With r2SCAN, we obtain for TaNb in P4/nmm a lowest zone-center optical phonon frequency (negative if imaginary) of 103.2 cm-1.

With revTPSS, we obtain for AlIn2N2P in I-4m2 a DOS within ~0.2 eV of EF of 0.079 states/eV per atom.

Calculations on K4Cl3F in Pm-3m with PBE yield a Debye characteristic temperature from elastic data of 242.9 K.

Calculations on ZrCO4 in I41/amd with PBEsol yield a crystal density of 4.956 g cm⁻³, a mean nearest-neighbour distance of 1.525 Å, a lattice parameter a of 6.410 Å, a c of 5.455 Å and a mean bond length between the C site and its 4 nearest neighbours of 1.400 Å.

With PBE, we obtain for MgPbSe2 in R-3m a cell volume per atom of 26 Å³ per atom.

Calculations on gamma-TiAl in P4/mmm (at 15 GPa) with PBEsol yield a resistivity ρ at 300 K of 16 μΩ cm. As measured, TiAl (phase not stated) at ambient pressure has a resistivity of 48.5 μΩ cm (fused sample).

Calculations on AlB2-type VB2 in P6/mmm with PBEsol yield a cell volume per atom of 8 Å³ per atom. In experiments on it, the volume is 7.82 Å³/atom (diffraction).

Calculations on blue gold (AuIn2) (biaxially strained by +3% in the (111) plane) with PBEsol yield a cell volume per atom of 24 Å³ per atom. When unstrained AuIn2 (Fm-3m) is measured, the volume is 22.91 Å³/atom (diffraction).

Calculations on CsCl-type YCu with PBEsol yield a c44 of 40.15 GPa, a direction-averaged Drude plasma frequency of 5.219 eV, an orientationally averaged ρλ figure of merit of 11.19 10⁻¹⁶ Ω m², a Poisson's ratio (Voigt–Reuss–Hill average) of 0.290, an aggregate compressional wave velocity VP of 4.526 km s⁻¹ and a polycrystalline shear wave velocity of 2.460 km s⁻¹. As measured, it has a C44 of 32.3 GPa (300 K, experiment quoted from Morris et al. 2004) and a Poisson's ratio of 0.3 (from measured elastic constants).

Calculations on stishovite (SiO2) in P42/mnm (-3.6% uniaxial strain along [110]) with GLLB-SC yield a computed smallest direct gap of 8.960 eV. Experimentally, unstrained SiO2 (P42/mnm) has an optical gap of 8.75 eV (single crystal, 290 K, optical absorption threshold).

With PBEsol, we obtain for CsCl-type ZrRu a c44 of 67.83 GPa, a direction-averaged Drude plasma frequency of 4.959 eV, an orientationally averaged ρλ figure of merit of 15.74 10⁻¹⁶ Ω m², a Poisson's ratio (Voigt–Reuss–Hill average) of 0.313, an aggregate compressional wave velocity VP of 5.745 km s⁻¹ and a polycrystalline shear wave velocity of 2.996 km s⁻¹.

Calculations on AlB2-type HfB2 in P6/mmm with PBEsol yield an enthalpy of formation of -1.1 eV/atom. Experimentally, HfB2 (P6/mmm) has a formation enthalpy of -80 kcal/mol (298 K).

With PET-OMAD-S (machine-learned potential), we obtain for fluorite-type BaCl2 an isotropic shear modulus μ (Hill approximation) of 8.75 GPa, a Young's modulus (Voigt–Reuss–Hill average) of 24.04 GPa, a c11 of 48.67 GPa, a c12 of 23.30 GPa, a c44 of 6.79 GPa and a Poisson's ratio (Voigt–Reuss–Hill average) of 0.374.

With PET-MAD-S 1.6 (machine-learned potential), we obtain for LiF in Fm-3m a cell volume per atom of 8 Å³ per atom. Measurements on it find a volume of 8.17 Å³/atom (diffraction).

Calculations on alpha-Ti in P63/mmc (at p = 4.5 GPa) with CHGNet 0.3.0 (machine-learned potential) yield a cell volume per atom of 17 Å³ per atom. In the lab, Ti (P63/mmc) at ambient pressure shows a volume of 17.66 Å³/atom (diffraction).

With PBEsol, we obtain for α-Mg3Sb2 (biaxially strained by -3% in the (0001) plane) (remark: doubtful: the gap is so narrow that the bands may be inverted) a hole conductivity effective mass (directional harmonic mean) of 0.254 m0. Experimentally, unstrained Mg3Sb2 (P-3m1) has a hole mass of 0.57 m_e (approximate).

With EAM (force field), we obtain for W in Im-3m a cell volume per atom of 16 Å³ per atom. In the lab, it shows a volume of 15.85 Å³/atom (298 K, diffraction).

Calculations on Na3LiF4 in Pm-3m with PBE+D4 yield a computed bandgap energy of 6.7 eV.

Calculations on rock-salt ScS in Fm-3m with PBE yield a DOS within ~0.2 eV of EF of 0.540 states/eV per atom, an avg. Fermi velocity vF of 7.163 10⁵ m/s, an isotropic shear modulus μ (Hill approximation) of 55.04 GPa, a Young's modulus (Voigt–Reuss–Hill average) of 139.7 GPa, a c11 of 242.2 GPa and a c12 of 30.45 GPa.

With PBE+D3, we obtain for Cu2O in Pn-3m (+1.5% uniaxial strain along [001]) (remark: doubtful) a uniaxial stress σ (positive in tension) of 0.496 GPa.

Calculations on Li2AgSn in F-43m with PBEsol (remark: without LO-TO splitting) yield a highest phonon wavenumber at q = 0 (without LO–TO splitting) of 342 cm-1.

With PBEsol, we obtain for alpha-Sc a DOS within ~0.2 eV of EF of 1.935 states/eV per atom, an avg. Fermi velocity vF of 2.365 10⁵ m/s, a direction-averaged Drude plasma frequency of 3.940 eV, an in-plane Drude plasma frequency of 3.214 eV, a c-axis Drude plasma frequency of 5.091 eV and an orientationally averaged ρλ figure of merit of 8.703 10⁻¹⁶ Ω m².

With r2SCAN, we obtain for HfTi3N4 in P4/mmm an enthalpy of formation of -1.9 eV/atom.

Calculations on NaTlO2 in R-3m with LDA yield a cell volume per atom of 13 Å³ per atom.